Simulation summary

With r²SCAN, we obtain for CoGe (space group Pnma, orthorhombic) a cell volume per atom of 13.1 Å3/atom.
With r²SCAN, we obtain for Y2NiRu (space group Pm-3m, cubic) a cell volume per atom of 19.4 Å3/atom.
With r2SCAN+rVV10, we obtain for LiPtInSn (space group F-43m, cubic) a cell volume per atom of 17.9 Å3/atom.
Calculations on YPb3 (space group Pm-3m, cubic) with GGA-PBE yield a cell volume per atom of 29.4 Å3/atom. In the lab, YPb3 (Pm-3m) shows a volume of 28.05 Å³/atom (diffraction).
With HSE06+D3, we obtain for CdAl2Te4 (space group I-42m, tetragonal) a cell volume per atom of 30.4 Å3/atom.
With r2SCAN+rVV10, we obtain for Ba8Ge8H3 (space group Pm, monoclinic) a cell volume per atom of 28.2 Å3/atom.
Calculations on Ruddlesden-Popper Sr2FeO4 with r²SCAN yield a cell volume per atom of 13.0 Å3/atom.
Calculations on Lu2HgS4 (space group P-1, triclinic) with r2SCAN+rVV10 yield a cell volume per atom of 24.5 Å3/atom.
Calculations on Na7Lu8AuS16 (space group P2) with r²SCAN yield a cell volume per atom of 22.0 Å3/atom.
Calculations on 4H-Ag (space group P6_3/mmc, hexagonal) with r²SCAN yield a cell volume per atom of 17.3 Å3/atom. Experiment gives it a volume of 18.04 Å³/atom (diffraction).
Calculations on Th3Ir3PbSn2 (space group Amm2, orthorhombic) with GGA-PBEsol yield a cell volume per atom of 22.4 Å3/atom.
Calculations on ZrCu5 (space group F-43m) with r2SCAN+rVV10 yield a cell volume per atom of 13.1 Å3/atom.
With r2SCAN+rVV10, we obtain for 2H-WS2 (space group P6_3/mmc, hexagonal) a cell volume per atom of 19.7 Å3/atom. Experimentally, it has a volume of 17.68 Å³/atom (diffraction).
With r²SCAN, we obtain for Sr2H3I (space group P-3m1, trigonal) a cell volume per atom of 19.9 Å3/atom.
Calculations on TiTcP (space group P-62m, hexagonal) with GGA-PBE yield a cell volume per atom of 13.9 Å3/atom.
With r²SCAN, we obtain for LaIrSi (space group P2_13, cubic) a cell volume per atom of 22.0 Å3/atom. As measured, it has a volume of 21.47 Å³/atom (diffraction).
With r2SCAN+rVV10, we obtain for PbCuI3 (space group P63mc) a cell volume per atom of 35.4 Å3/atom.
With r²SCAN, we obtain for Zr3W2Ga3B (space group P6_3/mcm, hexagonal) a cell volume per atom of 16.2 Å3/atom.
With r²SCAN, we obtain for MgTiO2 (space group P6_3/mmc, hexagonal) a cell volume per atom of 9.3 Å3/atom.
Calculations on Er5Pt3 (space group P63/mcm) with r²SCAN yield a cell volume per atom of 22.7 Å3/atom.
With r²SCAN, we obtain for La2Th3N4 (space group R-3m, rhombohedral) a cell volume per atom of 20.3 Å3/atom.
With r²SCAN, we obtain for La2PtGe (space group P4/mmm, tetragonal) a cell volume per atom of 25.4 Å3/atom.
Calculations on CoAuO2 (space group P6_3/mmc, hexagonal) with r²SCAN yield a cell volume per atom of 10.9 Å3/atom.
Calculations on Nb4Pt4Ga4H (space group Cmm2) (no spin) with r²SCAN yield a cell volume per atom of 17.1 Å3/atom.
With r²SCAN, we obtain for CsMoO3(OH) (space group P21/c) a cell volume per atom of 18.3 Å3/atom.
With r²SCAN, we obtain for CsIrGe (space group Cmcm) a cell volume per atom of 37.5 Å3/atom.
With HSE06+D3, we obtain for ThBeAsN (space group R-3m) a cell volume per atom of 16.8 Å3/atom.
With r²SCAN, we obtain for Ti2WB6 (space group C2/m, monoclinic) a cell volume per atom of 8.5 Å3/atom.
Calculations on Ba3PtO (space group Cmcm) with r2SCAN+rVV10 yield a cell volume per atom of 28.8 Å3/atom.
Calculations on BaPt2Ag2 (space group I4/mmm, tetragonal) with GGA-PBE yield a cell volume per atom of 23.0 Å3/atom.
Calculations on LaBN2 (space group Cmc2_1, orthorhombic) with r2SCAN+rVV10 yield a cell volume per atom of 13.3 Å3/atom. Experiment gives LaBN2 (P-1) a volume of 12.64 Å³/atom (diffraction).
With r2SCAN+rVV10, we obtain for HfPtPb (space group Cmcm, orthorhombic) a cell volume per atom of 22.3 Å3/atom.